Computed values

With MS-PBEl, we obtain for Mg2SnSe4 in I-42m, no. 121 an effective mass of electrons of 0.34 mₑ.
Calculations on TiN in P63/mmc, no. 194 with PBEsol yield an atomic volume of 10 Å³ per atom. In experiments on TiN (Fm-3m), the volume is 9.49 Å³/atom (diffraction).
Calculations on HfN in P-62m, no. 189 with r2SCAN yield a density of 12.55 g cm⁻³, a ⟨dNN⟩ of 2.198 Å, a lattice parameter a of 5.393 Å, a c lattice constant of 3.034 Å and a d_avg (Hf site to first-shell neighbours) of 2.223 Å. As measured, HfN (cubic, Fm-3m) has a density of 13.8 g/cm³ (298 K).
With PET-OMat-S (machine-learned potential), we obtain for RuRh2In3 in P4/mmm, no. 123 a highest Gamma-point phonon wavenumber of the calculated cell of 203.7 cm^-1.
Calculations on Ti5MoSb2 in P-4m2 with PET-OMat-S (machine-learned potential) yield a ΔEf of -0.4 eV/atom.
Calculations on VW2CN2 in C2, no. 5 (at a pressure of 5 GPa) with PBEsol yield an atomic volume of 9 Å³ per atom.
With r²SCAN+rVV10, we obtain for Sn2Sc2S5 in P-3m1, no. 164 (remark: doubtful: the gap is so narrow that the bands may be crossed or inverted) a calculated direct band gap of 0.892 eV.
Calculations on PbGeSi in C2/m, no. 12 with r²SCAN+rVV10 yield an atomic volume of 27 Å³ per atom.
Calculations on Sr2CdBiSb in Cmc21, no. 36 with HSE06 yield a calculated direct band gap of 0.748 eV.
With PET-OMAD-S+D3(BJ) (machine-learned potential), we obtain for YHTeSe in Pm, no. 6 a shear modulus (VRH average) of 12.03 GPa, a Hill-averaged Young's modulus of 30.82 GPa, a highest Gamma-point phonon wavenumber of the calculated cell of 2251 cm^-1, a mixing enthalpy with respect to P21/m YHSe2 and P21/m YHTe2 of 19.46 meV/atom and a Poisson's ratio (Voigt–Reuss–Hill average) of 0.281.
Calculations on RuPt2Al4 in R-3m, no. 166 (+2% axial strain along [0001] at fixed cross-section) with LDA yield an electronic density of states near the Fermi level (within about 0.2 eV) of 0.260 states/eV per atom.
With PET-OMat-S (machine-learned potential), we obtain for ordered Mg0.5Zn0.5Hf0.5Zr0.5 in P4mm, no. 99 a lowest zone-centre optic mode frequency (negative when imaginary) of 108.4 cm^-1.
With r2SCAN, we obtain for MgHg5S2Te4 in P3m1 (remark: without LO-TO splitting) a maximum zone-center phonon frequency (no LO-TO splitting) of 271 cm^-1.
Calculations on KBaBi in F-43m, no. 216 with PBEsol (remark: doubtful) yield an average high-frequency dielectric constant of 6.872, an average κL at 300 K of 2.499 W m-1 K-1, a direction-averaged lattice contribution to the thermal conductivity at 300 K with every element isotopically pure of 2.503 W m-1 K-1 and an orientationally averaged refractive index in the long-wavelength limit of 2.621.
With LDA+U+SOC, we obtain for YNi4Sn in Cmmm a calculated energy band gap of 0.0 eV.
With GW (G₀W₀@r²SCAN), we obtain for chalcopyrite ZnGeP2 in I-42d, no. 122 a calculated energy band gap of 1.9 eV. As measured, it has a band gap of 2.1 eV (chalcopyrite).